DFT results

formula, symmetry, case, method, remark, result, experiment
Mn10Ga3As3, P-62m, -, PBE, -, net magnetization 1.70 μB/atom, -
R-Nb2O5, C2/m, -2% equibiaxial strain in (001), LDA, -, volume per atom 13.3 Å³/atom, unstrained Nb2O5 (C2/m): volume 14.64 Å³/atom (diffraction)
Si8C3Ge5, Pm, -, PBEsol, -, electronic DOS in a window of about ±0.4 eV centered on the Fermi energy 0.161 states/eV per atom, -
L21 MnFe2Al, -, -, SevenNet-l3i5 (machine-learned potential), not the ground state, volume per atom 11.5 Å³/atom, -
W3MoGeSi7, Pm, -, PBEsol, -, calculated E_gap 0.00 eV, -
WMo2CrN4, P3m1, -, PBE, doubtful, formation energy per atom -0.39 eV/atom, -
CaH2, Fm-3m, at a pressure of 16 GPa, PBE+D3(BJ), -, volume per atom 10.2 Å³/atom, "CaH2 (Pnma) at ambient pressure: volume 12.23 Å³/atom (293 K, diffraction)"
AlWCP, P3m1, -, PBEsol, -, volume per atom 15.0 Å³/atom, -
ZrSiO4, F-43m, -1% equibiaxial strain in (110), PBEsol, doubtful, lowest optical phonon frequency at Γ (imaginary shown as negative) -32.81 cm-1, -
BiVBr6, -, "sheet, +3% uniaxial strain along a shortest lattice vector, other dimensions held", WC, -, maximum site-projected spin moment 1.854 Bohr magnetons, -
CrNiC2O6, R-3, -, vdW-DF-cx, doubtful: it includes the strain energy of another functional's geometry, formation energy per atom -1.45 eV/atom, -
Ca3Ni4As4, I-43m, -, PBE, -, net magnetization 0.00 μB/atom, -
matlockite-type BaFCl, P4/nmm, +0.8% biaxial strain in the (001) plane, PBE, -, cell length a 4.462 Å; lattice constant c 7.255 Å; density 4.409 g/cc; avg. NN distance rNN 2.858 Å; shortest Ba–neighbor distance in the first coordination shell 2.676 Å; largest Ba–ligand distance in the first coordination shell 2.676 Å, "unstrained BaFCl (tetragonal, P4/nmm): density 4.51 g/cm³ (291 K); unstrained BaFCl (PbFCl type, P4/nmm): a = 4.391 Å"
AlBAs2, P-3m1, -, PBE+D3(BJ), -, cell length a 3.405 Å; lattice constant c 13.85 Å; density 4.480 g/cc; avg. NN distance rNN 2.171 Å, -
HTaO3, R-3, -, LDA, -, calculated Eg (direct) 2.992 eV, -
Si3Ge5, P-43m, -, GFN1-xTB (tight binding), without LO-TO splitting, ω_max(Γ) 327 cm-1, -